## Fe5Zn3Cr4O16 (space group C222)
r2SCAN results
maximum local spin moment: 4.100 μ_B

## β-PbO2 (space group P42/mnm)
PET-MAD-S 1.6 (machine-learned potential) results
cell volume per atom: 14 Å³ per atom
measured: volume 13.88 Å³/atom (diffraction)

## CaCo2Ge2 (space group I4/mmm)
PBE results
cell volume per atom: 16 Å³ per atom

## InN (space group P-6m2)
r2SCAN+D4 results
N(E) within ~0.2 eV of E_F: 0.079 states/eV per atom
E − E_WZ: 565.2 meV/atom

## Co3Pt2Cu3 (space group P4mm), ε_biax = -3% in the (001) plane, all other strains zero
PBEsol results
average nearest-neighbor distance: 2.470 Å
smallest first-neighbour distance of cobalt: 2.421 Å
longest Co bond length in the first coordination shell: 2.616 Å

## Sc8AlInN10 (space group P4/m), [110]–[001] shear strain: +1.5%
PBEsol results
orientationally averaged effective hole mass (harmonic average): 0.411 m0
strain energy: 1.268 meV/atom
shearing stress: 2.447 GPa

## lithium niobite (LiNbO2), +1% equibiaxial strain in (11-20)
GLLB-SC results
calculated energy band gap: 2.3 eV

## cubic Pt3Al
PBE results
c44: 110.6 GPa
Poisson's ratio (Voigt–Reuss–Hill average): 0.321
v_L (polycrystal): 4.508 km/s
transverse acoustic velocity v_T in polycrystalline form: 2.314 km/s
θ_D^el: 312.4 K